Mn2LaSi2N (Cmmm), +1% uniaxial strain along [100]; r²SCAN; theoretical electronic band gap 0.00 eV
Ni4PdIrGe4Si2 (I4mm), +2.4% biaxial strain in the (100) plane, other dimensions held; SOGGA; mean density of states in a window of roughly ±0.4 eV centred on EF 0.506 states/eV per atom
C14H10Br2 (P21/c); MACE-MPA-0+D3(BJ) (machine-learned potential) (remark: doubtful: it relaxed to a cell whose proportions differ from the given one's by over 8%); cell volume per atom 11.6 Å3/atom [experimental value: volume 11.83 Å³/atom (293 K, diffraction)]
lanthanum titanium oxide (La3TiO) (Pm-3m); PBEsol; cell volume per atom 24.4 Å3/atom
Pb2CdBr6 (P-31m), -0.5% uniaxial strain along [11-20]; rev-vdW-DF2; energy difference ΔE with respect to the unstrained lattice 0.092 meV per atom; tension-positive uniaxial stress -0.120 GPa
NbAg5 (P4/mmm); PBEsol; mean density of states in a window of roughly ±0.2 eV centred on EF 0.564 states/eV per atom
Lu4AsTe3 (Cmmm); WC; mean density of states in a window of roughly ±0.2 eV centred on EF 0.403 states/eV per atom
Co2NiO3 (P-3m1); PBEsol+DMFT (remark: not the ground state); largest paramagnetic-state d-shell local moment at long times 2.852 μB; largest instantaneous d-electron local moment 2.878 μB
cesium sodium sulfide (Cs3NaS4) (Immm); SevenNet-l3i5 (machine-learned potential); lowest zone-center optical phonon frequency (negative if imaginary) 41.48 cm^-1
C14H18Ag2Cl4N2 (C2/m), +1.5% biaxial strain in the (001) plane; LDA; theoretical minimum vertical band gap 0.771 eV
C3ClN (P21/m), at 1.5 GPa; DSH; theoretical electronic band gap 6.26 eV
MnOs6Al5 (Cmmm); PBEsol; formation energy per atom -0.33 eV atom⁻¹
In3Al3P2As4 (P3m1), +1.5% biaxial strain in the (0001) plane; HSE06; electron effective mass 0.09 m_e
tantalum tin sulfide (Ta2SnS6) (P1), Cm order; r²SCAN+D3(BJ) (remark: doubtful); mean density of states in a window of roughly ±0.4 eV centred on EF 0.270 states/eV per atom; E − E(C2/m ordering) -0.030 meV per atom
cubic RuCaO3 (Pm-3m); HSE06; theoretical electronic band gap 0.00 eV [experimental value: RuCaO3 (Pnma): band gap 0 eV (a metal, no gap)]
barium vanadium oxide (Ba3V2O8) (R-3m), +1% uniaxial strain along [1-100]; PBEsol; onset of the high-absorption region (α ≥ 10/μm) 3.945 eV; power reflection coefficient at 589 nm 15.04 %; real part of the complex refractive index at 589 nm 2.267; Im(ñ) at 589 nm 0.000; real part of the complex refractive index at 193 nm 2.497; Im(ñ) at 193 nm 1.090
Sc2Ba2P2O (I4/mmm); r²SCAN; cell volume per atom 27.8 Å3/atom
CaYCo2Al intermetallic (Imm2); PBEsol; mean density of states in a window of roughly ±0.2 eV centred on EF 0.775 states/eV per atom; VRH shear modulus G 37.44 GPa; Hill Young's modulus EH 98.14 GPa; VRH Poisson's ratio 0.311; isotropic aggregate VP 5.204 km s⁻¹; isotropic aggregate VS 2.727 km s⁻¹
Ga4SnSb2Se (I-42m); r²SCAN; K0 51 GPa
Fe2Ru9Au intermetallic (P4/mmm); PET-OMat-S (machine-learned potential) (remark: without LO-TO splitting); highest-frequency Γ mode without LO–TO splitting 241 cm^-1
Ti2NbSi2C5 (P3m1); PBEsol+DMFT; largest paramagnetic-state d-shell local moment at long times 0.129 μB; largest instantaneous d-electron local moment 1.625 μB; QP mass enhancement 1.071
Fe3SnSe2 (P63/mmc); rVV10; cell volume per atom 19.3 Å3/atom
Rh7Cd (Fm-3m); HSE06; mean density of states in a window of roughly ±0.2 eV centred on EF 0.584 states/eV per atom
SrYAuS3 (C2/m); MACE-MPA-0+D3(BJ) (machine-learned potential); K0 64 GPa
W3Se2Te4 (P-6m2); HISS; theoretical minimum vertical band gap 0.685 eV
tantalum tungsten oxide (TaWO4) (Pmn21); PBEsol; mean density of states in a window of roughly ±0.4 eV centred on EF 0.377 states/eV per atom
HfMnAu6 intermetallic (C2/m); r²SCAN+rVV10; net magnetic moment μ 0.57 μ_B/atom
C10H10F4N2Zn (P21/c); r²SCAN+D3(BJ); hole conductivity effective mass (directional harmonic mean) 3.470 m_e
tantalum ruthenium aluminum germanide (TaRu2Al2Ge) (I4/mmm); r²SCAN; formation energy per atom -0.49 eV atom⁻¹
AgSbF4 (P4/mmm); PBEsol; Im(ñ) at 193 nm 0.728
Te (Pm-3m); PBEsol; unit-cell parameter a 3.150 angstrom; ρ 6.779 g/cm3; average nearest-neighbor distance 3.150 angstrom; minimum first-shell distance around Te 3.150 angstrom; maximum first-shell Te–neighbour separation r_max 3.150 angstrom [experimental value: Te (γ-Se type, P3121): density 6237 kg/m³]
Ir3Co4 intermetallic (Immm), at 9 GPa; PBEsol; maximum first-shell Co–neighbour separation r_max 2.585 angstrom; ΔV/V0 -2.780 %